α-antimony tritelluride, under uniaxial strain of +1.6% in the [11̄00] direction by LDA → average volume per atom 31.5 Å3/atom; vs lab value: unstrained Sb2Te3 (R-3m): volume 31.97 Å³/atom (302 K, diffraction)